Simulation summary

[r²SCAN] Mg7Si2O8(OH)6 phase A: formation energy = -2.46 eV per atom; vs measured: formation enthalpy -7114.6 kJ/mol (phase A, 298 K, drop solution calorimetry)
[r2SCAN+rVV10] NaAgF4 [I4/mcm]: volume = 12.8 Å³ per atom; vs measured: volume 13.50 Å³/atom (diffraction)
[PBE0] alpha-Fe2O3 [#167]: magnetic moment = 0.00 μB per atom; vs measured: saturation moment per atom 0.002 μB (α (hematite), in a saturating field, along perpendicular to [111], weak ferromagnetic moment of canted antiferromagnet)
[GGA-PBE] CeTi2Si2 [#139]: density = 5.15 g/cm³, energy above competing phases = 44 meV/atom, cohesive energy = 5.49 eV/atom, states at Fermi level = 1.22 per eV per atom
[r2SCAN+D4] Bi3Al2Te3I3Br6 [#8]: calculated least direct gap = 1.86 eV
[HSE] ordered CaTe0.5Se0.5 [#194]: calculated least direct gap = 3.26 eV
[r2SCAN+U] Ba2NiRhO6 [#225]: magnetic moment = 0.00 μB per atom
[r²SCAN] FeCoSi2 [P21]: density = 6.63 g/cm³, energy above competing phases = -12 meV/atom, cohesive energy = 5.08 eV/atom, states at Fermi level = 0.14 per eV per atom